compound	space group	system	functional	remark	result	expt.
Ag8Ni	I4/mmm	-	DFT-PBEsol	-	density of states within about 0.2 eV of the Fermi energy 0.335 states/eV per atom	-
La4P2SeV	P2/m	-	DFT (LDA)	not the ground state	density of states within about 0.2 eV of the Fermi energy 0.565 states/eV per atom; DOS spin polarization near E_F 16.45 %; largest single-site spin moment (m_max) 3.672 Bohr magnetons	-
C20H10N4O2	P-1	external pressure of 4 GPa	SG4	-	reciprocal of the direction-averaged inverse hole effective mass 2.356 m_e	-
Fe3Ni	Cmmm	-	WC	-	density of states within about 0.2 eV of the Fermi energy 1.135 states/eV per atom; average Fermi velocity 2.871 10⁵ m/s; DOS spin polarization near E_F -1.36 %; largest single-site spin moment (m_max) 2.344 Bohr magnetons	-
Mo4NbNi	Cmmm	lattice parameters set to NbWMo4 values	DFT-r2SCAN	-	density of states within about 0.2 eV of the Fermi energy 1.169 states/eV per atom; Voigt–Reuss–Hill shear modulus 59.79 GPa; isotropic Young's modulus in the Voigt–Reuss–Hill (VRH) scheme 162.1 GPa; Poisson's ratio (Voigt–Reuss–Hill average) 0.355; polycrystalline longitudinal sound velocity 5.364 km/s; speed of sound (shear waves, polycrystal) 2.542 km/s	-
Sc6AlGaO	P42/mmc	-	OFR2	doubtful: it includes the strain energy of another functional's geometry	energy relative to the F-43m ordering 0.053 meV/atom	-
K2SiAsP	Ima2	-0.8% uniaxial strain along [001]	DFT-r2SCAN	-	strain energy per atom 0.207 meV/atom; stress along the uniaxial loading direction (positive for tension) -0.273 GPa	-
ordered PdTe0.5Se1.5	Pc	+1.5% biaxial strain parallel to (010)	vdW-DF2	-	density of states within about 0.4 eV of the Fermi energy 0.570 states/eV per atom	-
AlBa4Mg3	P4/mmm	-	DFT-r2SCAN	-	mass density 3.348 g cm⁻³; average distance from each atom to its closest neighbor 3.711 angstrom; a 4.285 angstrom; unit cell dimension c 17.54 angstrom; mean distance d_avg of the 8 nearest atoms from the Al site 3.609 angstrom	-
CdCuF5	C2/m	-	DFT-PBEsol	-	formation energy from the elements -1.63 eV per atom	-
Ag4MgPd4	I4/mmm	+3% biaxial (110) strain at constant perpendicular cell length	mTASK	-	density of states within about 0.2 eV of the Fermi energy 0.295 states/eV per atom	-
Al5Ni3	C2/m	-	DFT-r2SCAN	-	cell volume per atom 12.9 Å3/atom	-
NbO4Rb3	I-42m	-	SevenNet-l3i5 (machine-learned potential)	-	Voigt–Reuss–Hill shear modulus 8.18 GPa; isotropic Young's modulus in the Voigt–Reuss–Hill (VRH) scheme 22.53 GPa; C11 43.93 GPa; C12 26.59 GPa; C13 25.65 GPa; C33 33.97 GPa	-
CuHfRh2	P4/mmm	-	DFT-r2SCAN	-	cell volume per atom 14.5 Å3/atom	-
BiMn2Na3O6	C2/m	external pressure of 10 GPa	DFT-r2SCAN	-	calculated smallest valence-to-conduction band gap at the same k-point 1.318 eV	-
RbLiCuP	P21/m	-	DFT-r2SCAN	-	formation energy from the elements -0.51 eV per atom	-
Ga2InLu2N5	I4mm	-	DFT-r2SCAN	-	mass density 9.401 g cm⁻³; average distance from each atom to its closest neighbor 2.099 angstrom; a 3.290 angstrom; unit cell dimension c 22.01 angstrom; mean distance d_avg of the 6 nearest atoms from the Lu site 2.332 angstrom	-
LiAg2InCl6	R3	on the lattice of LiAg2BiCl6	DFT-r2SCAN	-	electron band mass 0.44 m_e	-
Mo3Pd	Pm-3n	-	HISS	-	cell volume per atom 15.0 Å3/atom	-
BePPbSb	Cc	-	DFT-r2SCAN	-	density of states within about 0.2 eV of the Fermi energy 0.080 states/eV per atom; Voigt–Reuss–Hill shear modulus 34.96 GPa; isotropic Young's modulus in the Voigt–Reuss–Hill (VRH) scheme 86.98 GPa; Poisson's ratio (Voigt–Reuss–Hill average) 0.244; polycrystalline longitudinal sound velocity 4.086 km/s; speed of sound (shear waves, polycrystal) 2.378 km/s	-
CaRhS6Sr2	P21/c	-	DFT-r2SCAN	-	θ_D^el 291.5 K	-
C10H8Cl2AgI2N2	P-1	-1.2% biaxial strain parallel to (001)	DFT (LDA)	-	calculated bandgap energy 0.00 eV	-
CsK2MnSe4	I-42m	spins parallel	DFT-HSE06	-	largest single-site spin moment (m_max) 2.839 Bohr magnetons	-
AgI4Ni	C2	-	PBEsol+DMFT	-	maximum long-time d-shell magnetic moment in the paramagnetic phase 0.459 Bohr magnetons; maximum instantaneous local moment of a d shell 1.053 Bohr magnetons; effective mass enhancement 1.397	-
alpha-lead dioxide	-	-	DFT-r2SCAN	-	a 5.057 angstrom; unit-cell parameter b 5.956 angstrom; unit cell dimension c 5.489 angstrom; mass density 9.610 g cm⁻³; average distance from each atom to its closest neighbor 2.140 angstrom; minimum first-shell coordination distance d_min of Pb 2.140 angstrom	a = 4.947, b = 5.951, c = 5.497 Å (diffraction, on the paper's own axes), density = 9.8 g/cm³ (α (columbite), X-ray)
PbN3Br	P21/m	on the lattice of PbN3Cl	GW (G₀W₀@r2SCAN)	-	photon energy at which the absorption coefficient reaches 10 μm⁻¹ 4.457 eV; reflectance R at λ = 589 nm 16.90 %; index of refraction at 589 nm 2.396; k at 589 nm 0.000; index of refraction at 193 nm 2.270; k at 193 nm 1.728	-
Cu4In4La3	I-43m	-	PET-OMat-S (machine-learned potential)	-	cell volume per atom 23.4 Å3/atom	-
Ta4Pd3Pt	Fmm2	-	MACE-MPA-0 (machine-learned potential)	-	cell volume per atom 16.3 Å3/atom	-
Mn3CP	Cmcm	-	SevenNet-l3i5 (machine-learned potential)	doubtful: it relaxed to a cell whose proportions differ from the given one's by over 8%	cell volume per atom 10.2 Å3/atom	-
NaTbTe2	R-3m	-	DFT-PBEsol	-	net magnetization 1.50 μB/atom	-
CsF6Ir	R-3m	[0001] axis strained by +1.5%, remaining dimensions unchanged	PBEsol+SOC	-	largest single-site spin moment (m_max) 0.691 Bohr magnetons; maximum absolute m_orb over all atomic sites 0.267 Bohr magnetons	-
Ti2NbCu12	I4/m	at 10 GPa	DFT-PBEsol	-	cell volume per atom 11.7 Å3/atom	-